DFT results

Q: What does GGA-PBE give for Al3PAsSb (P3m1)?
A: The C33 is 130.5 GPa, the C44 is 32.26 GPa, the isotropic Poisson ratio (VRH) is 0.256, the estimated Vickers hardness (empirical correlation) is 5.567 GPa, the longitudinal wave speed cL in a polycrystal is 5.699 km s⁻¹ and the aggregate shear-wave velocity VS is 3.265 km s⁻¹.

Task: estimate the GFN1-xTB (tight binding) result for boron phosphide (BP) (P6_3/mmc).
Answer: C33 23.46 GPa, C44 2.50 GPa and isotropic Poisson ratio (VRH) 0.282
In experiments on BP (F-43m), the Poisson's ratio is 0.19.

Q: What does GGA-PBEsol give for hcp titanium?
A: The C33 is 197.6 GPa and the C44 is 40.41 GPa.
In experiments on it, the C33 is 181 GPa (hcp alpha, single crystal, ultrasonic) and the C44 is 46.7 GPa (hexagonal, single crystal, 293 K).

Task: estimate the GGA-PBEsol result for SnZrBa2O6 (P4/mmm).
Answer: C33 300.0 GPa, C44 89.05 GPa, isotropic Poisson ratio (VRH) 0.248, longitudinal wave speed cL in a polycrystal 6.528 km s⁻¹, aggregate shear-wave velocity VS 3.779 km s⁻¹ and ΘD (elastic) 514.3 K

Q: What does PBE+D3(BJ) give for SnWS3Se (P3m1)?
A: The C33 is 47.39 GPa and the C44 is 7.52 GPa.

Q: What does GGA-PBE give for Bi2CoMnV2 (R3m) (cell parameters taken from V2MnCoSb2)?
A: The C33 is 229.6 GPa and the C44 is 63.01 GPa.

Q: What does GGA-PBE give for AlInO3 (R32)?
A: The C33 is 283.3 GPa, the C44 is 74.68 GPa, the isotropic Poisson ratio (VRH) is 0.305, the longitudinal wave speed cL in a polycrystal is 7.176 km s⁻¹, the aggregate shear-wave velocity VS is 3.804 km s⁻¹ and the ΘD (elastic) is 570.8 K.

Q: What does GGA-PBE give for In2GaNSb2 (P3m1)?
A: The C33 is 94.95 GPa, the C44 is 19.91 GPa, the isotropic Poisson ratio (VRH) is 0.317, the longitudinal wave speed cL in a polycrystal is 3.628 km s⁻¹, the aggregate shear-wave velocity VS is 1.879 km s⁻¹ and the ΘD (elastic) is 207.9 K.

Q: What does GGA-PBE give for 6H-SiC (P63mc)?
A: The C33 is 532.0 GPa and the C44 is 159.8 GPa.
Measurements on it find a C33 of 564 GPa (6H, 300 K, ultrasonic resonance) and a C44 of 168 GPa (6H, 300 K, ultrasonic resonance).

Task: estimate the DFT-LDA result for β-MgAgSb.
Answer: C33 117.1 GPa, C44 7.64 GPa, isotropic Poisson ratio (VRH) 0.389, longitudinal wave speed cL in a polycrystal 3.621 km s⁻¹, aggregate shear-wave velocity VS 1.546 km s⁻¹ and ΘD (elastic) 188.1 K
As measured, MgAgSb (I-4c2) has a transverse speed of sound of 1.715 km/s. As measured, MgAgSb (phase not stated) has a longitudinal speed of sound of 3708 m/s (polycrystal).

Q: What does GGA-PBE give for t-zirconium oxide?
A: The C33 is 262.8 GPa, the C44 is 8.01 GPa, the isotropic Poisson ratio (VRH) is 0.373, the longitudinal wave speed cL in a polycrystal is 6.257 km s⁻¹, the aggregate shear-wave velocity VS is 2.819 km s⁻¹ and the ΘD (elastic) is 418.2 K.
As measured, it has a Poisson's ratio of 0.31 (298 K, partially stabilised with 3 mol% Y2O3). As measured, ZrO2 (phase not stated) has a longitudinal speed of sound of 7020 m/s (ceramic, sample density 5.70 g/cm3) and a transverse speed of sound of 3660 m/s, or 3.66 km/s (ceramic, sample density 5.70 g/cm3).

Q: What does GGA-PBE give for InScO3 (R3)?
A: The C33 is 166.2 GPa and the C44 is 48.20 GPa.

Q: What does GGA-PBEsol give for Sc2YN3 (P-3m1)?
A: The C33 is 400.8 GPa and the C44 is 147.8 GPa.

Q: What does GGA-PBE give for ordered AlP0.25As0.5Sb0.25 (I-42m)?
A: The C33 is 100.4 GPa, the C44 is 50.10 GPa, the isotropic Poisson ratio (VRH) is 0.247, the estimated Vickers hardness (empirical correlation) is 5.918 GPa, the longitudinal wave speed cL in a polycrystal is 5.783 km s⁻¹ and the aggregate shear-wave velocity VS is 3.350 km s⁻¹.

Q: What does PBE+D3(BJ) give for ZrSSe (P3m1)?
A: The C33 is 47.41 GPa and the C44 is 13.55 GPa.

Task: estimate the r2SCAN meta-GGA result for hexagonal barium chloride.
Answer: C33 53.20 GPa and C44 17.80 GPa

Q: What does revPBE give for TaBaS3 (P6_3/mmc)?
A: The C33 is 139.8 GPa, the C44 is 1.56 GPa and the isotropic Poisson ratio (VRH) is 0.382.

Q: What does GGA-PBE give for wurtzite InP (P63mc)?
A: The C33 is 118.6 GPa, the C44 is 25.60 GPa, the isotropic Poisson ratio (VRH) is 0.280, the estimated Vickers hardness (empirical correlation) is 4.614 GPa, the longitudinal wave speed cL in a polycrystal is 4.692 km s⁻¹ and the aggregate shear-wave velocity VS is 2.594 km s⁻¹.
When InP (F-43m) is measured, the microindentation hardness is 4.3 GPa (300 K) and the longitudinal speed of sound is 5.16 km/s. When InP (zincblende, F-43m) is measured, the Poisson's ratio is 0.369 (single crystal, 300 K, stress and transverse strain within {111} plane, from measured elastic constants, ultrasonic wave velocities) and the transverse speed of sound is 3.103 km/s (300 K, one of two shear modes).

Q: What does r2SCAN meta-GGA give for AlScYN3 (P3m1)?
A: The C33 is 450.6 GPa, the C44 is 127.2 GPa, the isotropic Poisson ratio (VRH) is 0.252, the longitudinal wave speed cL in a polycrystal is 8.652 km s⁻¹, the aggregate shear-wave velocity VS is 4.981 km s⁻¹ and the ΘD (elastic) is 731.3 K.

Q: What does GFN1-xTB (tight binding) give for Ge3Si2C (P3m1)?
A: The C33 is 166.5 GPa and the C44 is 31.15 GPa.

Q: What does GGA-PBEsol give for beryllium (Be) (P6_3/mmc)?
A: The C33 is 383.8 GPa, the C44 is 169.0 GPa, the isotropic Poisson ratio (VRH) is 0.054, the longitudinal wave speed cL in a polycrystal is 13.23 km s⁻¹, the aggregate shear-wave velocity VS is 9.081 km s⁻¹ and the ΘD (elastic) is 1482 K.
In experiments on it, the C33 is 336 GPa (hexagonal, single crystal, 298 K, adiabatic), the C44 is 162.5 GPa (hcp, single crystal), the Poisson's ratio is 0.08 (I-70A commercial grade), the longitudinal speed of sound is 12.89 km/s (polycrystal, 295 K), the transverse speed of sound is 8.88 km/s (polycrystal, 295 K) and the Debye temperature is 1000 K (hcp, moderate-temperature value).

Task: estimate the r2SCAN meta-GGA result for Y3AlO6 (R3).
Answer: C33 183.3 GPa, C44 77.10 GPa, isotropic Poisson ratio (VRH) 0.297, longitudinal wave speed cL in a polycrystal 7.022 km s⁻¹, aggregate shear-wave velocity VS 3.776 km s⁻¹ and ΘD (elastic) 539.3 K

Q: What does GGA-PBEsol give for boron arsenide (BAs) (P6_3mc) (cell parameters taken from BP)?
A: The C33 is 582.9 GPa and the C44 is 120.3 GPa.

Task: estimate the optB88-vdW result for HfWSe4 (P-6m2).
Answer: C33 44.92 GPa, C44 7.84 GPa and isotropic Poisson ratio (VRH) 0.284

Task: estimate the GGA-PBEsol result for Al3As2Sb (P3m1) (cell parameters taken from Ga3As2Sb).
Answer: C33 131.4 GPa, C44 30.60 GPa, isotropic Poisson ratio (VRH) 0.281, longitudinal wave speed cL in a polycrystal 5.383 km s⁻¹, aggregate shear-wave velocity VS 2.972 km s⁻¹ and ΘD (elastic) 338.9 K

Q: What does GGA-PBEsol give for ZnCd2S3 (P3m1)?
A: The C33 is 115.5 GPa, the C44 is 17.77 GPa, the isotropic Poisson ratio (VRH) is 0.356, the longitudinal wave speed cL in a polycrystal is 4.457 km s⁻¹, the aggregate shear-wave velocity VS is 2.105 km s⁻¹ and the ΘD (elastic) is 248.4 K.

Task: estimate the r2SCAN meta-GGA result for GaNi2Ti2P (R3m).
Answer: C33 299.4 GPa and C44 85.43 GPa

Q: What does r2SCAN+D3(BJ) give for wurtzite GaSb (P63mc)?
A: The C33 is 126.8 GPa, the C44 is 28.59 GPa, the isotropic Poisson ratio (VRH) is 0.250, the estimated Vickers hardness (empirical correlation) is 5.137 GPa, the longitudinal wave speed cL in a polycrystal is 4.266 km s⁻¹ and the aggregate shear-wave velocity VS is 2.463 km s⁻¹.
Experiment gives GaSb (F-43m) a Knoop hardness of 4.41 GPa, a longitudinal speed of sound of 4.26 km/s (298 K) and a transverse speed of sound of 2.52 km/s. Experiment gives GaSb (zincblende, F-43m) a Poisson's ratio of 0.31.

Q: What does GGA-PBE give for CsTlI2 (P4/mmm)?
A: The C33 is 26.51 GPa, the C44 is 2.06 GPa, the isotropic Poisson ratio (VRH) is 0.339, the longitudinal wave speed cL in a polycrystal is 1.856 km s⁻¹, the aggregate shear-wave velocity VS is 0.916 km s⁻¹ and the ΘD (elastic) is 86.18 K.

Q: What does DFT-LDA give for C3Si (P-4m2)?
A: The C33 is 710.7 GPa, the C44 is 331.6 GPa, the isotropic Poisson ratio (VRH) is 0.141, the estimated Vickers hardness (empirical correlation) is 42.91 GPa, the longitudinal wave speed cL in a polycrystal is 14.07 km s⁻¹ and the aggregate shear-wave velocity VS is 9.095 km s⁻¹.

Task: estimate the GGA-PBE result for ordered CdSe0.5Te0.5 (P3m1).
Answer: C33 66.62 GPa and C44 11.47 GPa

Task: estimate the GGA-PBE result for ordered W0.25Mo0.75N (P-6m2).
Answer: C33 730.9 GPa and C44 215.3 GPa